Computed values

formula  symmetry  case  experiment  method  remark  result
FePt2Pd6  C2/m  -  -  r2SCAN  -  energy of formation -0.11 eV/atom
CsCl-type yttrium monoarsenide  -  -  YAs (Fm-3m): volume = 24.21 Å³/atom (diffraction)  MS2  -  volume 22.5 Å³/atom
Zr2HfS2Se4  P3m1  biaxially strained by -0.75% in the (0001) plane  -  HSE06  -  theoretical band gap 0.86 eV
Pb4Sn3Te7  R3m  biaxially strained by -2.4% in the (0001) plane  -  HSE06  -  theoretical smallest direct gap 0.575 eV
Ta5Ru  Cmmm  -  -  LDA  -  density of states within about 0.2 eV of the Fermi level 0.747 states/eV per atom
ZrMo3S8  Imm2  biaxially strained by +2% in the (010) plane  -  r2SCAN+D3(BJ)  -  theoretical band gap 0.00 eV
ZrV2Se4Te2  P3m1  treated as non-magnetic  -  r2SCAN+rVV10  -  density of states within about 0.4 eV of the Fermi level 0.698 states/eV per atom
InGaAl3Sb5  R3m  biaxially strained by -1.5% in the (0001) plane  -  PET-OMat-S (machine-learned potential)  -  energy relative to the unstrained cell 4.378 meV/atom; mean in-plane stress, positive in tension -1.538 GPa
C4O2S4  P2_1/c  1.5 GPa  -  r2SCAN+D3(BJ)-ATM  -  hole mass (harmonic mean over directions) 2.565 m_e
Li4Ag3  I4/mmm  -  -  AM05  doubtful: it includes the strain energy of another functional's geometry  energy of formation -0.16 eV/atom
Fe2Pt5Zn  I4/mmm  collinear AFM, moments changing sign from one (001) plane to the next  -  PBEsol  -  net moment 0.00 μB/atom
CaSe2  Pna21  -  -  HSE06  -  volume 26.5 Å³/atom
BaCaAsH  P6_3mc  -  -  r2SCAN  -  energy of formation -1.10 eV/atom
WTaPd4  P4/mmm  -  -  EAM (force field)  doubtful: it relaxed to a cell whose proportions differ from the given one's by over 8%; without LO-TO splitting  top optical phonon 184 cm-1
K2In3  I4/mmm  -  -  r2SCAN  -  energy of formation -0.27 eV/atom
Co2PtNi  Pmmm  -  -  PBEsol  -  orbital moment of the most magnetic element 0.068 μB; Poisson's ratio (Hill average) 0.288; longitudinal speed of sound in a polycrystal 5.533 km/s; transverse speed of sound in a polycrystal 3.018 km/s; elastic Debye temperature 441.2 K
C5H3I2N  Fmm2  -  -  HSE06+D3(BJ)  -  theoretical band gap 3.92 eV
PtNb2S6  P1  -  -  BEEF-vdW  -  theoretical band gap 0.00 eV
Si9C7  R3m  -  -  BEEF-vdW  doubtful  density of states within about 0.4 eV of the Fermi level 0.231 states/eV per atom
TaW3C2N2  Cm  +1.6% uniaxial strain along [001]  -  r2SCAN  -  density of states within about 0.2 eV of the Fermi level 0.219 states/eV per atom; energy relative to the unstrained cell 5.062 meV/atom; uniaxial stress, positive in tension 9.609 GPa
ZnAg2SiTe3S  P1  -  -  HSE06  -  theoretical smallest direct gap 1.783 eV; hole mass (harmonic mean over directions) 0.289 m_e
MgCrFe2B4  Pmmm  -  -  PBEsol  -  lowest optical phonon at the zone centre (negative if imaginary) 158.2 cm⁻¹
Ca2Sr2SiGe  P-4m2  -  -  HSE12s  doubtful  hole mass (harmonic mean over directions) 0.659 m_e
La6WO12  R-3  -  -  PBEsol  doubtful  hole mass (harmonic mean over directions) 2.768 m_e